{"compound": "beta-niobium hemicarbide", "expt.": "a = 5.417, c = 4.972 Å (hexagonal); Nb2C (Mo2C type, hexagonal, P63/mmc): density = 7.85 g/cm³ (calculated from the lattice)", "method": "r²SCAN", "density [g/cm³]": 7.795, "mean distance to the nearest neighbour [Å]": 2.188, "lattice constant a [Å]": 5.431, "lattice constant c [Å]": 4.949, "mean distance from C to its 6 nearest neighbours [Å]": 2.194}
{"compound": "V5Cu", "space_group": "Cmmm", "method": "PBEsol", "bulk modulus [GPa]": 193}
{"compound": "Ba2CuNiO4", "space_group": "C2/m", "system": "-1% biaxial strain in the (001) plane", "method": "GW (G0W0@r2SCAN)", "calculated band gap [eV]": 2.10}
{"compound": "Co2NiSn4", "space_group": "R-3m", "method": "r²SCAN", "density of states within about 0.2 eV of the Fermi level [states/eV per atom]": 0.584}
{"compound": "Nb5Pb", "space_group": "Cmmm", "method": "PET-OMAD-S (machine-learned potential)", "shear modulus (Hill average) [GPa]": 50.43, "Young's modulus (Hill average) [GPa]": 136.1, "Poisson's ratio (Hill average)": 0.350, "longitudinal speed of sound in a polycrystal [km/s]": 4.646, "transverse speed of sound in a polycrystal [km/s]": 2.233, "elastic Debye temperature [K]": 283.2}
{"compound": "dhcp palladium", "space_group": "P6_3/mmc", "system": "-0.8% uniaxial strain along [11-20]", "method": "PBEsol", "remark": "without LO-TO splitting", "highest zone-center phonon frequency [cm⁻¹]": 230}
{"compound": "LaAg4In", "space_group": "Cmmm", "method": "r²SCAN", "calculated band gap [eV]": 0.00}
{"compound": "TiGaAl2", "space_group": "I4/mmm", "system": "on the lattice of ZrGaAl2", "method": "HSE06", "calculated band gap [eV]": 0.00}
{"compound": "Ta2Se", "space_group": "P4/nmm", "system": "-2.4% uniaxial strain along [110]", "method": "HSE06+D3(BJ)", "lowest optical phonon at the zone centre (negative if imaginary) [cm⁻¹]": 69.50}
{"compound": "LiInAs", "space_group": "P-3m1", "method": "PET-MAD-S 1.6 (machine-learned potential)", "lowest optical phonon at the zone centre (negative if imaginary) [cm⁻¹]": 49.73}
{"compound": "Cd2Zn3S3Se2", "space_group": "R3m", "method": "PET-OMat-S (machine-learned potential)", "volume [Å³ per atom]": 23.9}
{"compound": "Mg3Pt3Ge", "space_group": "R-3m", "method": "PBEsol", "calculated band gap [eV]": 0.00}
{"compound": "SnGe2SiO8", "space_group": "C2/m", "method": "r²SCAN", "lattice constant a [Å]": 8.774, "lattice constant b [Å]": 5.838, "lattice constant c [Å]": 4.469, "density [g/cm³]": 6.095, "mean distance to the nearest neighbour [Å]": 1.839, "β of the conventional cell [°]": 91.04}
{"compound": "ScAuO2", "space_group": "R-3m", "method": "PBEsol", "bulk modulus [GPa]": 151}
{"compound": "dilithium oxide (Li2O)", "space_group": "P4_2/mnm", "system": "-3.6% biaxial strain in the (110) plane", "expt.": "unstrained Li2O (Fm-3m): electronic permittivity = 2.68 (infrared reflectivity); unstrained Li2O (cubic, Fm-3m): refractive index = 1.644 (at 589 nm, 298 K)", "method": "PBEsol", "lowest optical phonon at the zone centre (negative if imaginary) [cm⁻¹]": 119.2, "mean electronic relative permittivity": 3.068, "long-wavelength refractive index (mean over directions)": 1.752}
{"compound": "Hf2TaVC4", "space_group": "Cmmm", "method": "PET-OMat-S (machine-learned potential)", "lowest optical phonon at the zone centre (negative if imaginary) [cm⁻¹]": 97.81}
{"compound": "Zn2GaAl2", "space_group": "P2/m", "system": "on the lattice of Mg2GaAl2", "method": "HSE06", "calculated band gap [eV]": 0.00}
{"compound": "MgLa2SnO6", "space_group": "R-3", "method": "HISS", "calculated smallest direct gap [eV]": 7.236}
{"compound": "ordered Ge0.5Si2.5C", "space_group": "P3m1", "method": "MACE-MPA-0 (machine-learned potential)", "remark": "without LO-TO splitting", "highest zone-center phonon frequency [cm⁻¹]": 622}
{"compound": "MgHg3S4", "space_group": "P-43m", "method": "r²SCAN", "volume [Å³ per atom]": 25.1}
{"compound": "Ga2TeSH2", "space_group": "P1", "method": "HSE06+D3(BJ)", "hole mass (harmonic mean over directions) [m_e]": 2.600, "highest zone-centre vibration of the computed cell [cm⁻¹]": 4276}
{"compound": "TaRu3Al2", "space_group": "P4/mmm", "method": "HSE06", "lowest optical phonon at the zone centre (negative if imaginary) [cm⁻¹]": 94.65}
{"compound": "Al4TeS3", "space_group": "Cm", "method": "r2SCAN+D3(BJ)-ATM", "static dielectric constant": 7.4}
{"compound": "In7P2As3Sb2", "space_group": "R3m", "method": "PBEsol", "remark": "without LO-TO splitting", "highest zone-center phonon frequency [cm⁻¹]": 303}